{"compound": "BNH2", "space_group": "R3m, No. 160", "method": "PBE0", "Eg^PBE0 [eV]": 7.91}
{"compound": "YInO3", "space_group": "R3c, No. 161", "method": "PBE0", "Eg^PBE0 [eV]": 4.94, "observed": "YInO3 (P63cm): band gap = 3.8 eV (powder, diffuse reflectance edge)"}